Simulation summary

r²SCAN+rVV10 run on Pt2GeSi (space group Pmma), (100) surface, 7.4 Å film finished: density of states within about 0.2 eV of the Fermi level = 0.235 states/eV per atom
HSE06 run on (10-10) wurtzite AlN surface (space group P6₃mc), t_film = 5.4 Å finished: ionization energy = 6.48 eV; vs experiment: AlN (P63mc): ionisation energy = 9.5 eV (air-exposed epitaxial film, unchanged after sputter and anneal, synchrotron ARUPS)
PBE+D3(BJ) run on In₃AlGa₂S₃Se₃ (space group Cm), ultrathin sheet, N = 2 layers (remark: doubtful) finished: electron affinity = 3.86 eV
PBEsol run on Mg2ZnCd3O6 (space group Cm) finished: transverse speed of sound in a polycrystal = 2.221 km/s, elastic Debye temperature = 311.2 K
r²SCAN+rVV10 run on NbWSe₄ (space group P-3m1) finished: density of states within about 0.4 eV of the Fermi level = 0.381 states/eV per atom
PBE run on Hf₃SnO₈ (space group Immm), Bi substituting for Hf (site 1 of 2), site fraction 1/6 finished: theoretical widest gap near the Fermi level = 1.042 eV, theoretical gap between filled and empty levels = 0.000 eV
r2SCAN run on NaLuO2 (space group I41/amd), Pb substituting for Na, 1 in 8 finished: net spin moment of the cell = 1 μB, largest spin moment on one atom = 0.279 μB
HSE06+D3(BJ) run on (110) YSc₃InN₅ surface (space group I4mm), t_film = 4.6 Å finished: ionization energy = 3.78 eV
HSE06@PBE run on (110) cubic ZnSe surface, t_film = 10.0 Å finished: ionization energy = 6.34 eV; vs experiment: ionisation energy = 6.82 eV ((110) face)
PBEsol run on ordered PbSe₀.₅Te₀.₅ (space group C2/m) finished: shortest distance between two atoms = 3.071 Å
PBE run on Ga2AlAs2Sb (space group P3m1), (11-20) surface, 10.4 Å film finished: electron affinity = 4.12 eV
LDA run on NaSi2N3 (space group Cm), neutral Na vacancy, 36-atom cell (remark: doubtful) finished: net spin moment of the cell = 0.149 μB, largest spin moment on one atom = 0.032 μB
LDA run on δ-WN (space group P-6m2), (11-20) surface, 8.5 Å film (remark: doubtful: it includes the strain energy of another functional's geometry) finished: surface energy = 2.41 J/m2
PBEsol run on Hf6ZrC7 (space group R-3m), Sc substituting for Hf (site 2 of 3), 16.7% Sc finished: density of states within about 0.4 eV of the Fermi level = 0.226 states/eV per atom
LDA run on HfP (space group Fm-3m), (001) surface, 10.5 Å film finished: work function = 3.91 eV
PBE run on WC-type MoN (space group P-6m2) finished: volume = 10.2 Å³/atom; vs experiment: MoN (P63mc): volume = 10.01 Å³/atom (diffraction)
SCAN run on Ag₂AuSn (space group P3m1) (remark: doubtful) finished: density of states within about 0.4 eV of the Fermi level = 0.297 states/eV per atom
LDA run on rutile MgF2 (space group P42/mnm), (001) surface, 7.7 Å film finished: theoretical band gap = 5.82 eV; vs experiment: bulk MgF2 (P42/mnm): band gap = 12.2 eV
PBEsol run on (110) fcc Cu surface, t_film = 7.6 Å finished: density of states within about 0.2 eV of the Fermi level = 0.331 states/eV per atom
r²SCAN0 run on TiSnS₃Se (space group P3m1), Bi substituting for Sn, site fraction 1/4 (remark: doubtful: the step to a band edge, which was taken from another method's bands, may not hold here) finished: theoretical gap between filled and empty levels = 0.000 eV
PBE0@PBE run on 4H-SnS₂ (space group P6₃mc), ultrathin sheet, 1L finished: ionization energy = 7.68 eV; vs experiment: SnS2 (P-3m1): ionisation energy = 6.44 eV (single crystal, 300 K, slight surface contamination, possible band bending, XPS)
PBE run on Mn₃Ir, slab cut parallel to the (0001) plane, roughly 8 Å in thickness, outermost Mn sites occupied by Al finished: work function = 4.62 eV
PBE run on Hf3TiNb2N6 (space group C2/m) finished: shortest distance between two atoms = 2.164 Å
PBEsol run on WC-type NbN (space group P-6m2), (11-20) surface, 8.9 Å film finished: work function = 4.12 eV; vs experiment: NbN (phase not stated): work function = 3.92 eV
PBE run on (100) TiIrO₄ surface (space group Cmmm), t_film = 6.4 Å (remark: doubtful: it includes the strain energy of another functional's geometry) finished: surface energy = 1.06 J/m2
r2SCAN run on InAl3O6 (space group R3), neutral O vacancy (4-fold site), 40-atom cell finished: mean outward shift of the defect site's first shell of neighbours = -0.053 Å, largest shift of a host atom = 0.515 Å
HSE06@PBE run on GeS₂ (space group P4₂/nmc), ultrathin sheet, N = 2 layers finished: theoretical band gap = 2.34 eV; vs experiment: bulk GeS2 (phase not stated): band gap = 3.4 eV
HSE06@PBE run on SrSnSe2 (space group R-3m), (11-20) surface, 8.8 Å film finished: theoretical band gap = 2.12 eV
PBEsol run on InAl2Sb3 (space group I-4m2), (100) surface, 4.4 Å film finished: surface energy = 0.48 J/m2
PET-OMat-S (machine-learned potential) run on Co2NiSi6 (space group I4/mmm) finished: energy of formation = -0.44 eV/atom
PBEsol run on (001) TiSi2-type TiGe₂ surface, t_film = 10.9 Å finished: density of states within about 0.2 eV of the Fermi level = 0.728 states/eV per atom
r2SCAN run on (11-20) ordered Cd₀.₄Zn₀.₆S₀.₈Se₀.₂ surface (space group R3m), t_film = 5.9 Å finished: ionization energy = 6.10 eV